Computed values

1. ZnInYLa (F4̄3m, No. 216): SCAN+rVV10 calculated electronic band gap 0.00 eV
2. Mn4Fe2Si3Ge3 (Imm2): SevenNet-0 (machine-learned potential) average volume per atom 14.3 Å^3/atom
3. Mg2KInS4 (I-42m): r2SCAN+D4 average volume per atom 24.7 Å^3/atom
4. Ba₄PI₅ (C2/m, No. 12): DFT-r2SCAN (remark: doubtful) conduction-band effective mass 0.55 m_e
5. wurtzite CdTe (P63mc), +4.5% shear strain between [11-20] and [1-100]: DFT (LDA) lowest ω_opt(Γ) (< 0 if imaginary) 24.55 cm⁻¹
6. Au₄GeBi₂S (I4̄2m, No. 121), in the unit cell of In₄GeBi₂S: DFT-PBEsol calculated electronic band gap 0.00 eV
7. Ti2SeO (P-62m): DFT-r2SCAN electronic DOS in a window of about ±0.4 eV centered on the Fermi energy 0.236 states/eV per atom, max. Γ phonon freq. (computed cell) 427.4 cm⁻¹
8. Ni7Ag (Fm-3m), on the lattice of Pd7Ag: EAM (force field) (remark: without LO-TO splitting) top zone-centre optical mode 177 cm⁻¹
9. Al₃InSb₄ (P3m1, No. 156): PBEsol+SOC lowest ω_opt(Γ) (< 0 if imaginary) 31.16 cm⁻¹
10. hcp Al: DFT-r2SCAN unit cell dimension a 2.808 Å, unit cell dimension c 4.694 Å, mass density 2.795 g/cm^3, mean distance to the closest neighbouring atom 2.808 Å, avg. distance from Al to its 12 NNs 2.830 Å; vs experimental value: Al (Fm-3m): density = 2707 kg/m³, or 2.707 g/cm³ (293 K)
11. SnCu₄Co (F4̄3m, No. 216): PET-OMat-S (machine-learned potential) (remark: not the ground state) isotropic shear modulus μ (Hill approximation) 33.10 GPa, isotropic Young's modulus in the Voigt–Reuss–Hill (VRH) scheme 90.71 GPa, c11 151.8 GPa, c12 99.07 GPa, c44 38.54 GPa, Poisson's ratio (Voigt–Reuss–Hill average) 0.370
12. RhCo3Al4 (P4/mmm): PET-OMat-S (machine-learned potential) isotropic shear modulus μ (Hill approximation) 98.31 GPa, isotropic Young's modulus in the Voigt–Reuss–Hill (VRH) scheme 249.0 GPa, c11 260.3 GPa, c12 140.3 GPa, c13 129.5 GPa, c33 279.5 GPa
13. SnFeMnV (F4̄3m, No. 216): HISS (remark: doubtful) calculated electronic band gap 1.48 eV
14. In5N2P2As (R3m): DFT-r2SCAN average volume per atom 21.9 Å^3/atom
15. Zn₃CdSeTe₃ (R3m, No. 160), under 2 GPa: DFT (LDA) calculated electronic band gap 0.95 eV
16. Be₅S₄Te (I4̄m2, No. 119): DFT-PBEsol hole effective mass (harmonic mean over directions) 0.445 m_e, isotropic shear modulus μ (Hill approximation) 58.61 GPa, isotropic Young's modulus in the Voigt–Reuss–Hill (VRH) scheme 143.6 GPa, c11 177.9 GPa, c12 27.11 GPa
17. TlNb₈ (Fmmm, No. 69): r2SCAN+D3(BJ) electronic DOS in a window of about ±0.2 eV centered on the Fermi energy 0.887 states/eV per atom
18. Te₂PtS₆ (C2/m, No. 12): r2SCAN+D3(BJ) average volume per atom 23.8 Å^3/atom
19. InP (P6₃/mmc, No. 194), under 2 GPa: HSE12s lowest ω_opt(Γ) (< 0 if imaginary) 72.32 cm⁻¹
20. HfSn₃O₈ (Immm, No. 71), in the unit cell of Sn₃GeO₈: DFT-PBEsol calculated Eg (direct) 2.365 eV
21. Cu₄O₃ (I4₁/amd, No. 141): BEEF-vdW (remark: doubtful) average volume per atom 12.7 Å^3/atom; vs experimental value: volume = 12.09 Å³/atom (diffraction)
22. MoVSi₂ (Pmm2, No. 25): MS1 electronic DOS in a window of about ±0.2 eV centered on the Fermi energy 0.578 states/eV per atom, mean Fermi speed 4.136 10⁵ m/s
23. CsMgN3O6 (R3): r2SCAN+D4 average volume per atom 13.4 Å^3/atom
24. Al₂InN₃ (I4̄m2, No. 119), under 10 GPa: DFT-PBEsol average volume per atom 11.4 Å^3/atom